According to PBE, Pt3Fe [P4/mmm, #123] (+1.2% biaxial strain in the (001) plane) has a magnetic moment of 0.00 μB/atom. Experiment gives unstrained Pt3Fe (disordered, Fm-3m) a saturation moment per atom of 1 μB (disordered by plastic deformation, 24.9 at.% Fe).
At the RPBE level, hcp Ru shows a volume of 13.9 Å³/atom. As measured, it has a volume of 13.57 Å³/atom (diffraction).
According to PBEsol, TaNbO5 [Pmm2] has a longest distance from Ta to its first shell of neighbours of 2.189 Å.
According to MACE-MPA-0 (machine-learned potential), Ag3Cu3Ga2 [P-6m2, #187] (remark: without LO-TO splitting) has a highest zone-center phonon of 195 cm-1.
According to EAM (force field), Fe2Co5 [I4/mmm] (-1% biaxial strain in the (001) plane) has a volume of 11.2 Å³/atom.
According to LDA, In4Sb3P [P-43m, #215] (remark: without LO-TO splitting) has a highest zone-center phonon of 282 cm-1.
According to LDA, WNbSi4 [Cmme, #67] has a density of states within about 0.4 eV of the Fermi level of 0.258 states/eV per atom.
According to r2SCAN, Mo3VTe8 [P-6m2, #187] (+3% biaxial strain in the (0001) plane) has a magnetic moment of 0.09 μB/atom.
According to PBE, cubic BaZrO3 [Pm-3m, #221] (+2% biaxial strain in the (111) plane, other dimensions held) has a static dielectric constant of 166.7. Experimentally, unstrained BaZrO3 (Pm-3m) has a static permittivity of 43 (ceramic, at 1 MHz).
According to PBEsol, pyrochlore Bi2Sn2O7 (+1.5% biaxial strain in the (001) plane) has a hole mass (harmonic mean over directions) of 2.771 m_e, an energy relative to the unstrained cell of 5.090 meV/atom and a mean in-plane stress, positive in tension of 4.168 GPa.
According to PBEsol, HfZr3Nb2N6 [P3m1, #156] (+1% biaxial strain in the (0001) plane, other dimensions held) has a mean distance to the nearest neighbour of 2.248 Å, a shortest distance from Hf to its first shell of neighbours of 2.246 Å and a longest distance from Hf to its first shell of neighbours of 2.246 Å.
At the LDA level, LuNbO4 [P-4m2, #115] shows a volume of 10.9 Å³/atom.
At the PBEsol level, Ge2ZrTiO6 [I4mm] (at 10 GPa) shows a lattice constant a of 5.363 Å, a lattice constant c of 8.297 Å, a density of 5.293 g/cm³, a mean distance to the nearest neighbour of 1.933 Å, a shortest distance from Ti to its first shell of neighbours of 1.746 Å and a longest distance from Ti to its first shell of neighbours of 1.746 Å.
According to PW91, TaNb2C3 [Immm, #71] (-1% biaxial strain in the (001) plane) has a volume of 11.1 Å³/atom.
According to PBEsol, BaSrZr2O6 [Amm2] (remark: without LO-TO splitting) has a highest zone-center phonon of 753 cm-1.
According to PBE, OsFeNi6 [C2/m, #12] (+1.5% biaxial strain in the (001) plane) has a magnetic moment of 0.59 μB/atom.
At the revPBE level, GeSi2O6 [C222, #21] (+3% uniaxial strain along [010], other dimensions held) shows a calculated band gap of 4.55 eV.
At the r2SCAN level, trigonal Te (-1% biaxial strain in the (0001) plane) shows an energy relative to the unstrained cell of 0.532 meV/atom and a mean in-plane stress, positive in tension of -0.170 GPa.
At the SevenNet-0 (machine-learned potential) level, In2AlN3 [Cmc2_1, #36] (+3% biaxial strain in the (001) plane) shows a volume of 14.6 Å³/atom.
According to PBEsol, CoIn3 [P4_2/mnm, #136] (-1.5% biaxial strain in the (001) plane) has a density of states within about 0.4 eV of the Fermi level of 0.435 states/eV per atom, an energy relative to the unstrained cell of 4.591 meV/atom and a mean in-plane stress, positive in tension of -2.402 GPa.
According to PET-OMAD-S (machine-learned potential), Sc3Y2N5 [I4/mmm] has a shear modulus (Hill average) of 143.2 GPa, a Young's modulus (Hill average) of 339.3 GPa, an elastic constant C11 of 377.5 GPa, an elastic constant C12 of 83.55 GPa, an elastic constant C13 of 77.68 GPa and an elastic constant C33 of 381.3 GPa.
According to PBEsol, wurtzite MgTe (-2.4% biaxial strain in the (0001) plane) (remark: without LO-TO splitting) has a highest zone-center phonon of 275 cm-1.
According to PBE, Co2Pt3PdNi2 [Pmm2, #25] (-3% biaxial strain in the (100) plane) has a volume of 13.1 Å³/atom.
At the PBE level, Mo4Co3Ni5Sn4 [P-43m, #215] shows a density of 9.664 g/cm³, a mean distance to the nearest neighbour of 2.594 Å, a lattice constant a of 6.112 Å and a mean distance from the Mo site to its 14 nearest neighbours of 2.824 Å.
According to HSE06@PBE, fergusonite YNbO4 (-2.4% uniaxial strain along [100]) has a calculated smallest direct gap of 5.674 eV. Experimentally, unstrained YNbO4 (C2/c) has a band gap of 4.1 eV.
At the PBE level, MnFePt2 [Pmmm, #47] (+1.6% uniaxial strain along [010]) shows a magnetic moment of 0.00 μB/atom.
At the PET-OMat-S (machine-learned potential) level, SnGe3 [P-3m1, #164] shows a lowest optical phonon at the zone centre (negative if imaginary) of 33.47 cm⁻¹.
At the PBEsol+D3(BJ) level, Au3CuSn4 [P2/m, #10] shows a density of states within about 0.2 eV of the Fermi level of 0.341 states/eV per atom.
At the PBEsol level, a nanosheet of HfZrSn2Se8 (+2.4% uniaxial strain in its plane, at right angles to a shortest lattice vector, other dimensions held) shows a mean distance to the nearest neighbour of 2.676 Å, a height between the outermost atoms of 3.136 Å, a shortest distance from Se to its first shell of neighbours of 2.659 Å and a longest distance from Se to its first shell of neighbours of 2.797 Å.
According to SevenNet-0 (machine-learned potential), Ti4PtZn [C2/m, #12] (remark: without LO-TO splitting) has a highest zone-center phonon of 218 cm-1.
At the PBE level, TaO2F [P42/mmc] (-1.5% biaxial strain in the (001) plane) shows an energy relative to the unstrained cell of 11.42 meV/atom and a mean in-plane stress, positive in tension of -7.831 GPa.
According to PBEsol, antifluorite Mg2C (-3.6% uniaxial strain along [001], other dimensions held) has a static dielectric constant of 15.5.